Simulation summary

compound, symmetry, method, average volume per atom [Å^3/atom], lab value
half-Heusler LiMgSb, -, r²SCAN+rVV10, 24, -
monoclinic Co₄AsP₃, "P2₁/m, #11", r2SCAN, 12, -
cubic PtZnSi, "F4̄3m, #216", r2SCAN, 16, -
monoclinic Pd₅Au₃InSn, "C2/m, #12", r2SCAN, 17, -
trigonal AgBiS₂, "P3̄m1, #164", r²SCAN+rVV10, 24, -
orthorhombic TaNb₁₁Si₁₁B, "Amm2, #38", PBEsol, 15, -
rhombohedral In₂TeSe, "R3m, #160", HSE06, 35, -
monoclinic AlNbSe₂I₅, "C2/m, #12", r²SCAN+rVV10, 35, -
tetragonal LaAlN₂, "I4̄2d, #122", HSE06+D3, 13, -
Be3AlN3, P63/mmc, r2SCAN, 7, -
LaRhGeO5, Pbam, r2SCAN, 12, -
orthorhombic NiIrWO₆, "Cmm2, #35", r2SCAN, 11, -
monoclinic Mg₂Sn₅Se₁₂, "P2/m, #10", r2SCAN, 27, -
orthorhombic Ti₃O, "Cmmm, #65", r2SCAN, 13, Ti3O (P-31c): volume = 13.72 Å³/atom (diffraction)
orthorhombic GaAl₃O₆, "Pna2₁, #33", HSE06, 9, -
tetragonal Er₃O₃SeCl, "P4/nmm, #129", vdW-DF-cx, 16, -